{"formula": "monoclinic Ba4GaI3", "sg": "C2/m", "xc": "r2SCAN+rVV10", "volume [Å³/atom]": 43.2}
{"formula": "orthorhombic dicobalt phosphide", "sg": "Pnma", "xc": "DFT-r2SCAN", "volume [Å³/atom]": 10.6, "experimental value": "volume = 10.92 Å³/atom (diffraction)"}
{"formula": "monoclinic HfZrC", "sg": "C2/m", "xc": "DFT-r2SCAN", "volume [Å³/atom]": 16.8}
{"formula": "monoclinic La2Ga2Si3", "sg": "C2/m", "xc": "DFT-r2SCAN", "volume [Å³/atom]": 22.9}
{"formula": "orthorhombic In3GeO6", "sg": "Cmc2_1", "xc": "DFT-r2SCAN", "volume [Å³/atom]": 12.9}
{"formula": "tetragonal Mg2NiIn8", "sg": "P4/mmm", "xc": "DFT-r2SCAN", "volume [Å³/atom]": 22.8}
{"formula": "cubic perchlorate of potash", "sg": "F-43m", "xc": "DFT-HSE06", "volume [Å³/atom]": 18.1, "experimental value": "volume = 17.37 Å³/atom (diffraction)"}
{"formula": "tetragonal ordered Mg0.2Hg0.8Te", "sg": "I-4m2", "xc": "DFT-HSE06", "volume [Å³/atom]": 35.0}
{"formula": "Cu2As", "sg": "P4/nmm", "xc": "r2SCAN+rVV10", "volume [Å³/atom]": 13.8, "experimental value": "volume = 14.21 Å³/atom (diffraction)"}
{"formula": "Sb2Se2S", "sg": "R-3m", "xc": "rev-vdW-DF2", "volume [Å³/atom]": 26.2}
{"formula": "trirutile Cr2WO6", "xc": "r2SCAN+U+rVV10", "volume [Å³/atom]": 10.3, "experimental value": "volume = 10.28 Å³/atom (diffraction)"}
{"formula": "Zr7N8", "sg": "P-1", "xc": "DFT-r2SCAN", "volume [Å³/atom]": 12.7}
{"formula": "orthorhombic MoFe2B4", "sg": "Immm", "xc": "DFT-r2SCAN", "volume [Å³/atom]": 8.4, "experimental value": "volume = 8.47 Å³/atom (diffraction)"}
{"formula": "Y2MgIr2", "sg": "Immm", "xc": "DFT-r2SCAN", "volume [Å³/atom]": 20.9}
{"formula": "Cr2B", "sg": "I4/mcm", "xc": "DFT-r2SCAN", "volume [Å³/atom]": 9.2, "experimental value": "volume = 9.67 Å³/atom (diffraction)"}
{"formula": "orthorhombic TlCuHfS3", "sg": "Cmcm", "xc": "DFT-r2SCAN", "volume [Å³/atom]": 21.4}
{"formula": "monoclinic Cd2Sn2AsP3", "sg": "C2", "xc": "DFT-r2SCAN", "volume [Å³/atom]": 26.2}
{"formula": "rhombohedral InGaAsP", "sg": "R3m", "xc": "DFT-r2SCAN", "volume [Å³/atom]": 24.3}
{"formula": "Th3InC2", "sg": "P63/mmc", "xc": "DFT-r2SCAN", "volume [Å³/atom]": 23.6}
{"formula": "rhombohedral Sr3Ta2O8", "sg": "R-3m", "xc": "r2SCANh", "volume [Å³/atom]": 15.7}
{"formula": "orthorhombic Ho2Pt", "sg": "Pnma", "xc": "DFT-r2SCAN", "volume [Å³/atom]": 24.3}
{"formula": "cubic Ru3Ge7", "sg": "Im-3m", "xc": "DFT-r2SCAN", "volume [Å³/atom]": 16.3}
{"formula": "monoclinic SrTh2Te5", "sg": "P2_1/c", "xc": "r2SCAN+rVV10", "volume [Å³/atom]": 33.6}
{"formula": "MnSc2O4", "sg": "Fd-3m", "xc": "DFT-r2SCAN", "volume [Å³/atom]": 12.3}